RbVCl3 in P63/mmc (+1.5% biaxial strain in the (0001) plane) was studied in GGA-PBE, where its lattice constant a equals 7.250 Å, its lattice constant c equals 6.218 Å, its density equals 2.848 g/cm³, its mean distance to the nearest neighbour equals 2.721 Å, its shortest distance from Rb to its first shell of neighbours equals 3.628 Å and its longest distance from Rb to its first shell of neighbours equals 3.829 Å. As measured, unstrained RbVCl3 (P63/mmc) has a = 7.051, c = 5.985 Å (diffraction).
Within GGA-PBE, NaLiTaNbO6 in C2 (+2% biaxial strain in the (100) plane) is found to have a lattice constant a of 5.136 Å, a lattice constant b of 9.938 Å, a lattice constant c of 5.481 Å, a density of 4.813 g/cm³, a mean distance to the nearest neighbour of 2.008 Å and a shortest distance from Na to its first shell of neighbours of 2.367 Å.
Within GGA-PBEsol, Ge1 O4 Si1 in C2221 ((001) plane strained biaxially by +3%) is found to have a lattice constant a of 7.272 Å, a lattice constant b of 7.280 Å, a lattice constant c of 6.982 Å, a density of 2.960 g/cm³, a mean distance to the nearest neighbour of 1.648 Å and a shortest distance from Ge to its first shell of neighbours of 1.742 Å.
Pb1 V3 in P63/mmc ((0001) plane strained biaxially by +1%) was studied in r²SCAN, where its lattice constant a equals 5.787 Å, its lattice constant c equals 4.497 Å, its density equals 9.167 g/cm³, its mean distance to the nearest neighbour equals 2.608 Å, its shortest distance from V to its first shell of neighbours equals 2.509 Å and its longest distance from V to its first shell of neighbours equals 3.278 Å.
RhCo in R-3m (-3% biaxial strain in the (0001) plane) was studied in GGA-PBE, where its lattice constant a equals 2.562 Å, its lattice constant c equals 12.92 Å, its density equals 10.98 g/cm³, its mean distance to the nearest neighbour equals 2.562 Å, its shortest distance from Rh to its first shell of neighbours equals 2.562 Å and its longest distance from Rh to its first shell of neighbours equals 2.612 Å.
Within r²SCAN, Ti2CGe MAX phase in P63/mmc (+3% uniaxial strain along [0001]) is found to have a lattice constant a of 3.064 Å, a lattice constant c of 13.30 Å, a density of 5.539 g/cm³, a mean distance to the nearest neighbour of 2.290 Å, a shortest distance from C to its first shell of neighbours of 2.126 Å and a longest distance from C to its first shell of neighbours of 2.126 Å. In experiments on unstrained Ti2CGe (H-phase, hexagonal, P63/mmc), the density is 5.64 g/cm³ (X-ray). In experiments on unstrained Ti2CGe (MAX phase, P63/mmc), a = 3.07, c = 12.93 Å.
Within GGA-PBE, a 2D sheet of Hf2 S3 Se3 Zr1 is found to have a lattice constant a of 3.721 Å, a lattice constant b of 19.31 Å, a mean distance to the nearest neighbour of 2.597 Å and a height between the outermost atoms of 3.259 Å.
Within GGA-PBEsol, F6 Li2 Ti1 in P42/mnm ((001) plane strained biaxially by -4.5%) is found to have a lattice constant a of 4.433 Å, a lattice constant c of 9.179 Å, a density of 3.236 g/cm³, a mean distance to the nearest neighbour of 1.871 Å, a shortest distance from Ti to its first shell of neighbours of 1.849 Å and a longest distance from Ti to its first shell of neighbours of 1.873 Å. In the lab, unstrained F6 Li2 Ti1 (trirutile, P42/mnm) shows a = 4.63 Å.
Within rev-vdW-DF2, Bi2 O2 Te1 in R3m is found to have a lattice constant a of 3.852 Å, a lattice constant c of 25.16 Å, a density of 8.898 g/cm³ and a mean distance to the nearest neighbour of 2.574 Å.
Within PBE+D3(BJ), Janus SnSSe in P3m1 ((0001) plane strained biaxially by +0.75%) is found to have a lattice constant a of 3.782 Å, a lattice constant c of 5.863 Å, a density of 5.252 g/cm³, a mean distance to the nearest neighbour of 2.651 Å, a shortest distance from Se to its first shell of neighbours of 2.707 Å and a longest distance from Se to its first shell of neighbours of 2.707 Å.
MnFePtPd in Pmmm (at 2.5 GPa) was studied in GGA-PBEsol, where its lattice constant a equals 3.654 Å, its lattice constant b equals 3.813 Å, its lattice constant c equals 3.829 Å, its density equals 12.83 g/cm³, its mean distance to the nearest neighbour equals 2.641 Å and its shortest distance from Fe to its first shell of neighbours equals 2.641 Å.
Within r²SCAN, W3MoGe2Si6 in C2/m (-3% biaxial strain in the (100) plane) is found to have a lattice constant a of 8.604 Å, a lattice constant b of 3.142 Å, a lattice constant c of 12.16 Å, a density of 10.11 g/cm³, a mean distance to the nearest neighbour of 2.553 Å and a shortest distance from Si to its first shell of neighbours of 2.535 Å.